Calculated properties

| Compound | Symmetry | Case | Theory | Remark | Result | measured |
|---|---|---|---|---|---|---|
| HfNb3Se2 | P2_1/m | - | r2SCAN+rVV10 | - | density 8.81 g/cm³; energy above competing phases 42 meV/atom; cohesive energy 6.13 eV/atom; states at Fermi level 0.39 per eV per atom | - |
| AlMo3Si2ON8H3 | Cm | (110) surface | r2SCAN+D4 | may be polar | surface energy 3.26 J/m2 | - |
| In3Zr6N4 | P-6m2 | (0001) surface | DFT-r2SCAN | - | surface energy 0.73 J/m2 | - |
| SrHf2(CN2)5 | Pmmm | - | DFT-r2SCAN | - | volume 15.3 Å³/atom | - |
| CoSbS | Pbca | (100) surface, no spin | DFT-r2SCAN | - | surface energy 1.08 J/m2 | - |
| delafossite copper aluminum oxide | R-3m | - | DFT-r2SCAN | - | bulk modulus 189 GPa | bulk modulus = 200 GPa (high-pressure X-ray diffraction) |
| praseodymium orthotantalate | P2_1/c | - | DFT-r2SCAN | 4f moments left out | net magnetic moment 0.00 μB/atom | - |
| B2Te3O12 | R-3m | - | DFT-HSE06 | - | net magnetic moment 0.00 μB/atom | - |
| Cd7Sb2Te4(016) slab | C2/c | - | r2SCAN+rVV10 | perhaps lowered by a distortion | surface energy 0.39 J/m2 | - |
| Cs2LuYSi2S8 | P2_1 | - | PBEsol, at the ground state's structure | - | estimated depth of Ce³⁺'s 5d level below the conduction band 0.66 eV | - |
| MgGaAlTe4 | I-4 | - | r2SCAN+rVV10 | - | volume 32.1 Å³/atom | - |
| Li2RhBi | F-43m | - | r2SCAN+rVV10 | - | bulk modulus 81 GPa | - |
| ZrGe2Si | Cmcm | - | DFT-r2SCAN | - | formation energy -0.37 eV/atom | - |
| Re2B | Fddd | - | DFT (LDA) | - | volume 11.2 Å³/atom | - |
| Ni2Zr25Br48(11-20) slab | R3m | - | r2SCAN+rVV10 | - | surface energy 0.88 J/m2 | - |
| PbMg3Be8Te12 | P1 | - | HSEsol | - | net magnetic moment 0.00 μB/atom | - |
| La5Ge3C | P6_3/mcm | - | DFT-r2SCAN | - | formation energy -0.73 eV/atom | - |
| Mn5FeCr6N12 | Cmmm | - | DFT-HSE06 | - | calculated band gap 0.00 eV | - |
| Y6WO12 | R-3 | (0001) surface | DFT-r2SCAN | - | ionization energy 6.16 eV | - |
| barium telluride(211) slab | Pm-3m | - | band alignment in G0W0 (on r2SCAN's bands) | about 0.3 eV less on a face of like energy | ionisation energy by G0W0 at the most stable face 4.76 eV; electron affinity by G0W0 at the most stable face 2.82 eV | BaTe (cubic, Fm-3m): ionisation energy = 4.8 eV (298 K, photoelectric threshold), electron affinity = 1.43 eV (298 K) |
| Rb3ThSbO6 | R-3c | - | DFT-HSE06 | - | calculated least direct gap 3.66 eV | - |
| LiAgSiS3 | C222_1 | substitutional P on the S site (P_S) | r2SCAN, against HSE06's band edges | - | defect's acceptor level, above the valence-band top 1.39 eV; defect's deepest level, from the nearer band edge 1.39 eV | - |
| NiIrGa3 | P3m1 | (11-20) surface, no spin | r2SCAN+rVV10 | - | surface energy 1.63 J/m2 | - |
| Ho3Er3Ta4B20 | Cmmm | - | r2SCAN+rVV10 | 4f moments left out | net magnetic moment 0.00 μB/atom | - |